Formula & Symmetry & System & Method & Theoretical bandgap energy [eV] & expt. \\
\hline
Y$_4$Sb$_3$Bi & Pmmm, No. 47 & - & DFT-HSE06 & 0.00 & - \\
Ga$_3$Al$_3$N$_5$P & Pmm2, No. 25 & -1.5% uniaxial strain along [010] & DFT (LDA) & 0.00 & - \\
InAl4PSb4 & I-4 & at 1.5 GPa & GW (G0W0@HSE06) & 1.83 & - \\
C4HN5 & P21/c & +1.5% uniaxial strain along [100], other dimensions held & r²SCAN+D3(BJ)-ATM & 4.30 & - \\
RuAu$_2$O$_5$ & I4mm, No. 107 & on the lattice of RuCu2O5 & rev-vdW-DF2 & 0.00 & - \\
SrAgTeBr & P4/nmm & - & DFT-HSE06 & 1.94 & - \\
monoclinic Cu2GeS3 & Cc & -1% biaxial strain in the (100) plane & DFT-HSE06 & 1.52 & unstrained Cu2GeS3 (Cc): band gap = 1.59 eV (exciton photoluminescence) \\
ordered Mg$_{0.5}$Cd$_{0.5}$S & P-4m2, No. 115 & - & DD-RSH-CAM & 3.91 & - \\
SnPb4Se5 & R-3m & -2.4% uniaxial strain along [1-100] & DFT-HSE06 & 0.29 & - \\
Ti$_6$Ge$_2$Ta & P-62m, No. 189 & - & WC & 0.00 & - \\
Ge$_7$C & P-43m, No. 215 & -0.8% biaxial strain in the (111) plane & GFN1-xTB (tight binding) & 0.00 & - \\
SnSSe & - & sheet & HSE06@PBE & 1.70 & - \\
rhombohedral Se & R-3 & at 4.5 GPa & DFT (LDA) & 0.92 & Se (rhombohedral (Se6 rings), R-3) at ambient pressure: band gap = 1.9 eV \\
Zr2SOH2Br2 & Pm & +3.6% shear strain between [100] and [010] & rev-vdW-DF2 & 2.26 & - \\
C$_{14}$H$_{16}$As$_2$S$_6$ & P-1, No. 2 & at 4 GPa & r²SCAN+D3(BJ) & 0.58 & - \\
TaNTe & P4/nmm, No. 129 & on the lattice of UNTe & HSEsol & 0.00 & - \\
BaSrAu$_2$S$_2$H$_2$ & P4mm, No. 99 & on the lattice of BaSrAu2S2F2 & TM & 0.62 & - \\
C$_{14}$H$_{22}$Cl$_2$Cu$_2$N$_4$O$_2$ & P-1, No. 2 & at 4 GPa & HSE06+D3(BJ) & 1.46 & - \\
Zn3S2Se & P63mc & at 2 GPa & SCAN & 2.26 & - \\
ordered Mg$_{0.8}$Zn$_{0.2}$S & R-3m, No. 166 & - & DFT-PBEsol & 1.77 & - \\
La$_2$AsBi & P4/mmm, No. 123 & - & DFT-PBEsol & 0.00 & - \\
La2Pd4Al3Si & P-4m2 & - & DFT-PBEsol & 0.00 & - \\
C$_8$H$_{18}$N$_2$Te$_4$ & C2/m, No. 12 & +1.5% biaxial strain in the (100) plane, other dimensions held & rVV10 & 0.54 & - \\
Ga4Al4Se7S & P3m1 & +1.5% biaxial strain in the (0001) plane & HISS & 2.00 & - \\
ZrCoZn$_5$ & P4/mmm, No. 123 & - & PBEsol+SOC & 0.00 & - \\
NbIr & Pmma, No. 51 & - & DFT (LDA) & 0.00 & NbIr (phase not stated): band gap = 0 eV (a metal, no gap) \\
ordered Cs$_{0.75}$Na$_{0.25}$S & Immm, No. 71 & - & MS2 & 1.85 & - \\
Hf$_2$Pt$_2$GaBi & Cm, No. 8 & - & DFT-PBEsol & 0.61 & - \\
SrPbPBr & Pmm2, No. 25 & - & r²SCAN+rVV10 & 0.40 & - \\
In$_4$N$_2$PSb & Cm, No. 8 & - & r²SCAN+rVV10 & 0.00 & - \\
Ru$_9$Mo & P-6m2, No. 187 & - & N12 & 0.00 & - \\
ordered Cs$_{1.5}$Rb$_{0.5}$Se & P-4m2, No. 115 & - & HISS+SOC & 2.81 & - \\